Calculations on double perovskite Ca2ScSbO6(001) with DFT (r2SCAN) yield a surface energy of 1.39 J/m². Calculations on TbIrGa3 in Pm-3m with DFT (r2SCAN) yield a bulk modulus of 129 GPa. With DFT (r2SCAN), we obtain for CaSc16Al47(211) in I4/mmm, tetragonal (remark: perhaps lowered by a distortion) a surface energy of 1.40 J/m². With DFT (r2SCAN), we obtain for RbC3O3 in C2/m, monoclinic a bulk modulus of 25 GPa. Calculations on Hg4ZnS5 in R3m with r2SCAN+rVV10 yield an energy of formation of -0.33 eV per atom. Calculations on FeTh5Se4 in C2/m, monoclinic (nonmagnetic calculation) with DFT (r2SCAN) yield a density of 9.66 g/cm³, a cohesive energy of 5.84 eV/atom and a states at Fermi level of 0.748 per eV per atom. Calculations on rhombohedral Bi2Se3 in R-3m, rhombohedral with r2SCAN+D4 yield a net moment of 0.00 μB per atom. Calculations on Ba24VMo7O48 in P1 with DFT (r2SCAN) yield a bulk modulus of 91 GPa. With RPBE, we obtain for Pd8Si2P(201) in C2/m, monoclinic an adsorption energy of whole H2O in RPBE of -0.18 eV. With hybrid DFT (HSE06), we obtain for rhombohedral B4C a theoretical band gap of 2.53 eV. In experiments on it, the band gap is 2.09 eV (optical measurements). With DFT (r2SCAN), we obtain for ordered BeSiAs1.5P0.5 in C2, monoclinic an energy of formation of -0.33 eV per atom. Calculations on CaHg(CO3)2 in R-3, rhombohedral with DFT (r2SCAN) yield a net moment of 0.00 μB per atom. With DFT (r2SCAN), we obtain for MgSb4O8 in P1 an energy of formation of -1.54 eV per atom. With r2SCAN+rVV10, we obtain for NaGeSbTe3 in Cm, monoclinic a theoretical band gap of 0.37 eV. With DFT (r2SCAN), we obtain for Cd2SnSiP4 in I-4 a density of 4.41 g/cm³, an energy above competing phases of 4 meV/atom and a cohesive energy of 3.18 eV/atom. Calculations on PbFCl-type PbIF with r2SCAN+rVV10 yield a volume of 26.3 Å³ per atom. In experiments on it, the volume is 26.33 Å³/atom (293 K, diffraction). With hybrid DFT (HSE06), we obtain for SrLaN2 in C2/m, monoclinic an energy of formation of -0.88 eV per atom. Calculations on Ta5N6(11-22) in P63/mcm, hexagonal with DFT (r2SCAN) yield a work function of 4.11 eV. Calculations on Sc2AlH2(101) in I4/mmm, tetragonal with DFT (r2SCAN) yield a surface energy of 1.41 J/m². Calculations on Ni2CoO4 spinel in Fd-3m, cubic with DFT (r2SCAN) yield a net moment of 0.14 μB per atom. Calculations on Li5Ni2CoMn2O10 in P1 with r2SCAN+U+rVV10 yield a volume of 8.4 Å³ per atom. Calculations on Cd3BeTe4 in P-43m with DD-r2SCANH with spin-orbit coupling yield an excess of the least direct gap over the band gap by DD-r2SCANH of 0.00 eV. Calculations on LiAg3Cu4Al8Te16 in I-4, tetragonal with HSEsol yield a volume of 28.2 Å³ per atom. With DFT (r2SCAN), we obtain for Y2Zr2O7 in Fd-3m, cubic a volume of 13.1 Å³ per atom.